| compound | symmetry | system | theory | remark | result | expt. |
|---|---|---|---|---|---|---|
| IrS2 (iridium sulfide) | P4_2/mnm | - | HSE06 | - | calculated energy gap 0.0 eV | IrS2 (Pnma): optical gap = 0.9 eV (300 K, direct) |
| Ta-V-Cr-Rh compound Ta2V2CrRh | P-1 | - | r²SCAN | - | atomic volume 15 Å3/atom | - |
| Fe2InSi (iron indium silicide) | P4/mmm | antiferromagnetic order between adjacent (100) planes | HISS | - | calculated energy gap 0.0 eV | - |
| AsSe2 | C2 | - | GLLB-SC | - | calculated direct band gap 2.266 eV | - |
| Fe-Co-Ga compound FeCo4Ga5 | P4/mmm | - | OFR2 | - | electronic density of states near the Fermi level (within about 0.2 eV) 0.493 states/eV per atom; degree of spin polarisation around EF -10.53 %; highest spin moment of any atom 2.205 μB | - |
| reidite (ZrSiO4) | I41/a | at 8 GPa | HSE06 | - | lattice constant a 4.692 angstrom; c-axis length 10.34 angstrom; D_calc 5.346 g/cc; mean nearest-neighbour distance 1.720 angstrom; shortest Si nearest-neighbour distance 1.638 angstrom; longest Si–neighbour distance in the first coordination sphere 1.638 angstrom | ZrSiO4 (scheelite type, I41/a) at ambient pressure: density = 5.19 g/cm³; ZrSiO4 (scheelite-type, I41/a): a = 4.73, c = 10.48 Å (high-pressure phase) |
| Mo2N | I41/amd | - | MS1 | - | atomic volume 12 Å3/atom | volume = 11.76 Å³/atom (diffraction) |
| Fe4CoRh | F-43m | - | MS-B86bl | - | electronic density of states near the Fermi level (within about 0.2 eV) 1.213 states/eV per atom; degree of spin polarisation around EF -37.25 %; highest spin moment of any atom 2.337 μB | - |
| RuCo4Ni3 | Pmmm | - | MACE-MPA-0 (machine-learned potential) | - | atomic volume 11 Å3/atom | - |
| VSe3 (vanadium selenide) | Cmcm | at p = 1 GPa | r2SCAN+D3(BJ) | - | electronic density of states near the Fermi level (within about 0.2 eV) 0.376 states/eV per atom | - |
| Al3GaBP5 | Cm | +2% uniaxial strain along [001] | PBEsol | - | calculated energy gap 0.9 eV | - |
| CdLa2O2Sb2Zn | P-4m2 | - | PBEsol | without LO-TO splitting | maximum zone-center phonon frequency (no LO-TO splitting) 370 cm-1 | - |